Benchmark for NpAs2 (P4/nmm)

Lattice constant a: calculated: GGA-PBEsol 3.908 Å | measured: 3.93 Å (diffraction); 3.962 Å (ZrSiS type)
Volume: calculated: r²SCAN+rVV10 21.66 Å³/atom; r2SCAN meta-GGA 21.9 Å³/atom; DFT-LDA 19.64 Å³/atom; PET-OMat-S (machine-learned potential) 21.1 Å³/atom; GGA-PBE 21.27 Å³/atom; GGA-PBEsol 20.14 Å³/atom | measured: 20.95 Å³/atom (diffraction)
Lattice constant c: calculated: GGA-PBEsol 7.913 Å | measured: 8.115 Å (ZrSiS type)